DFT results

SnSb$_2$ (#164) was studied in r2SCAN+rVV10, where its crystal density equals 6.80 g/cc, its decomposition energy ΔE$_d$ (compound minus competing phases) equals 14 meV per atom, its cohesive energy per atom equals 3.01 eV per atom and its DOS at the Fermi level equals 0.23 per eV per atom.
Within DFT-r2SCAN, a (0001)-oriented surface of Ru$_3$Pt$_2$ (#160) is found to have an E$_{vac}$ − E$_F$ of 5.4 eV.
AlHf4N3 (P-6m2) was studied in DFT-r2SCAN, where its crystal density equals 11.86 g/cc, its cohesive energy per atom equals 6.91 eV per atom and its DOS at the Fermi level equals 0.134 per eV per atom.
A (110)-oriented surface of Ti$_4$NiCd$_4$ (#139) was studied in DFT-r2SCAN, where its E$_{surf}$ equals 1.1 J/m2.
Within DFT-r2SCAN, the (111) surface of Sc2GaAs (Cmcm) is found to have an E$_{vac}$ − E$_F$ of 4.0 eV.
Cu$_4$ZnAl (#129) was studied in DFT-r2SCAN, where its atomic volume equals 12 Å^3/atom.
Within DFT-r2SCAN, SrLa2Rh4As4 (Pmmm) is found to have a crystal density of 7.93 g/cc, a decomposition energy ΔE$_d$ (compound minus competing phases) of 30 meV per atom, a cohesive energy per atom of 5.00 eV per atom and a DOS at the Fermi level of 0.45 per eV per atom.
TaWB2 (C2/m) was studied in DFT-r2SCAN, where its net spin moment equals 0.0 μB per atom.
Within DFT-r2SCAN, titanium(IV) oxide-II (#60) is found to have a mean surface energy of the equilibrium morphology of 1.09 J/m2, a Wulff area fraction of the main facet family of 54 %, a flatness of the Wulff construction of 1.09, a Wulff shape elongation of 1.07, a sphericity of the Wulff shape of 0.94 and a formation energy E$_f$ of 5 nm NPs of -3.230 eV per atom. When TiO2 (rutile, P42/mnm) is measured, the mean surface energy is 2.2 J/m² (anhydrous surface).
La$_3$Zn$_3$As$_3$N$_2$ (#59) was studied in DFT-HSE06, where its calculated direct band gap equals 0.58 eV.
TlGaO$_3$ (#33) was studied in DFT-HSE06, where its formation energy equals -1.2 eV per atom.
Pt$_2$Ga$_3$ (#164) (non-spin-polarized) was studied in DFT-r2SCAN, where its atomic volume equals 16 Å^3/atom. In experiments on Pt2Ga3 (P-3m1), the volume is 15.95 Å³/atom (diffraction).
Within DFT-r2SCAN, the (111) surface of NbPtAl (Cmcm) is found to have an E$_{surf}$ of 2.2 J/m2.
Within GW (G0W0@r2SCAN), K$_3$NdV$_2$O$_8$ (#11) (remark: 4f levels left out) is found to have a calculated bandgap energy of 6.3 eV.
Within vdW-DF-cx, GdSI (#59) is found to have a crystal density of 5.08 g/cc and a decomposition energy ΔE$_d$ (compound minus competing phases) of 35 meV per atom. Experimentally, GdSI (hexagonal, P-6) has a density of 4.98 g/cm³ (X-ray density).
Ta$_{48}$Ge$_{15}$Se (#1) was studied in DFT-r2SCAN, where its atomic volume equals 17 Å^3/atom.